GaAu (#62) | r²SCAN | a-axis length 6.086 Å | cell length b 3.662 Å | cell parameter along the c axis 6.365 Å | crystallographic density D_x 12.49 g/cc | mean nearest-neighbour (NN) spacing 2.600 Å | closest atom–atom distance 2.600 Å; vs measured: a = 6.267, b = 3.421, c = 6.397 Å (diffraction, on the paper's own axes)
Pb4Sn2SeTe5 (P3m1), In substituting for Sn (next to 3 Se and 3 Te), 1 in 6 | r²SCAN | a-axis length 4.535 Å | cell parameter along the c axis 22.25 Å | mean distance between the dopant and its 6 nearest neighbours 3.114 Å
Mo2Ta2C3 (#12) | r²SCAN | a-axis length 10.28 Å | cell length b 3.095 Å | cell parameter along the c axis 5.356 Å | crystallographic density D_x 11.74 g/cc | mean nearest-neighbour (NN) spacing 2.132 Å | ∠(a, c) of the conventional cell 101.7 degrees
InPt5 (#189), Ag substitutional on Pt (next to 2 In and 10 Pt), 1/30 substitution | r²SCAN | a-axis length 4.886 Å | cell parameter along the c axis 4.654 Å | mean distance between the dopant and its 12 nearest neighbours 2.842 Å | relative change in volume per atom 0.316 %
PdZr2Ge2 (#127) | r²SCAN | a-axis length 6.643 Å | cell parameter along the c axis 4.052 Å | crystallographic density D_x 8.064 g/cc | mean nearest-neighbour (NN) spacing 2.602 Å | closest atom–atom distance 2.479 Å
AlIn2As3 (#4), Pb substitutional on Al, 1/4 substitution | r²SCAN | a-axis length 4.273 Å | cell length b 6.964 Å | cell parameter along the c axis 11.24 Å | mean distance between the dopant and its 4 nearest neighbours 2.767 Å | relative change in volume per atom 3.659 %
Cu5Pt6 (#1) | r²SCAN | a-axis length 4.676 Å | cell length b 5.996 Å | cell parameter along the c axis 6.006 Å
PdLa3, (100) film, slab thickness of about 7 Å | GGA-PBEsol | a-axis length 6.553 Å | cell length b 10.18 Å | mean nearest-neighbour (NN) spacing 2.860 Å | out-of-plane distance between the outermost atoms 6.386 Å
Al2GaAsSb2 (#119), Si substitutional on Ga, 1/5 substitution | r²SCAN | a-axis length 4.243 Å | cell parameter along the c axis 17.97 Å | mean distance between the dopant and its 4 nearest neighbours 2.617 Å | relative change in volume per atom 0.058 %
TaTiCrC3 (#8), Mn substitutional on Cr (site 2 of 2), 1/4 substitution | GGA-PBEsol | a-axis length 15.36 Å | cell length b 3.053 Å | cell parameter along the c axis 5.289 Å | relative change in volume per atom -0.414 %
Hg2Mo2O7 (P-1), V substituting for Mo (site 1 of 2), 1 in 8 | r²SCAN | a-axis length 7.062 Å | cell length b 7.115 Å | cell parameter along the c axis 8.112 Å | mean distance between the dopant and its 4 nearest neighbours 1.772 Å | relative change in volume per atom -2.734 %
Ni2Co7Y3 (#12) | r²SCAN | a-axis length 8.533 Å | cell length b 4.926 Å | cell parameter along the c axis 8.742 Å
monoclinic hafnium dioxide, Cd substitutional on Hf, 12.5% Cd-doped | r²SCAN | a-axis length 5.158 Å | cell length b 5.212 Å | cell parameter along the c axis 5.306 Å | mean distance between the dopant and its 7 nearest neighbours 2.276 Å | relative change in volume per atom 1.726 %
gold (#229), Sc at a substitutional site, 1/32 substitution | r²SCAN | a-axis length 3.282 Å | mean distance between the dopant and its 8 nearest neighbours 2.853 Å | relative change in volume per atom 0.384 %
Ra2PbTeO6 (Fm-3m), Al substituting for Pb, 1 in 4 | r²SCAN | a-axis length 8.625 Å | mean distance between the dopant and its 6 nearest neighbours 2.119 Å | relative change in volume per atom -4.349 %
ordered In0.6Ga0.4As0.2Sb0.8 (#5), Ge substitutional on Ga (site 2 of 2), 1/6 substitution | r²SCAN | a-axis length 6.319 Å | cell length b 31.60 Å | cell parameter along the c axis 4.457 Å | mean distance between the dopant and its 4 nearest neighbours 2.726 Å | relative change in volume per atom 0.866 %
A15 niobium stannide (#223), Sr substitutional on Nb, 1/24 substitution | r²SCAN | a-axis length 5.350 Å | mean distance between the dopant and its 14 nearest neighbours 3.227 Å | relative change in volume per atom 2.576 %
CrRu3 (P-6m2) | r²SCAN | a-axis length 2.678 Å | cell parameter along the c axis 8.409 Å | crystallographic density D_x 11.30 g/cc | mean nearest-neighbour (NN) spacing 2.586 Å | closest atom–atom distance 2.561 Å
SrCd2Ge2 (I4/mmm), Ga substituting for Ge, 1 in 10 | r²SCAN | a-axis length 4.555 Å | cell parameter along the c axis 11.48 Å | mean distance between the dopant and its 5 nearest neighbours 2.687 Å | relative change in volume per atom -0.436 %
RuLaBa2O6 (#148), F substitutional on O, 1/18 substitution | r²SCAN (remark: not the ground state) | a-axis length 6.063 Å | cell parameter along the c axis 14.81 Å | avg. dopant–NN distance 2.169 Å | relative change in volume per atom 0.552 %
2H-niobium disulphide (#194), vanadium substitutional on Nb, 1/8 substitution | rVV10 | a-axis length 3.363 Å | cell parameter along the c axis 11.99 Å | mean distance between the dopant and its 6 nearest neighbours 2.442 Å | relative change in volume per atom -0.747 %
ZrTi3V8 (P3m1), Cr substituting for V (site 1 of 4), 1 in 24 | r²SCAN | a-axis length 5.131 Å | cell parameter along the c axis 7.940 Å | mean distance between the dopant and its 6 nearest neighbours 2.418 Å | relative change in volume per atom -0.325 %
VMoS3Se (#25) | r2SCAN+D3(BJ) | a-axis length 3.202 Å | cell length b 12.20 Å | cell parameter along the c axis 5.556 Å
AlMo2Ti3 (#123) | r²SCAN | a-axis length 3.228 Å | cell parameter along the c axis 9.214 Å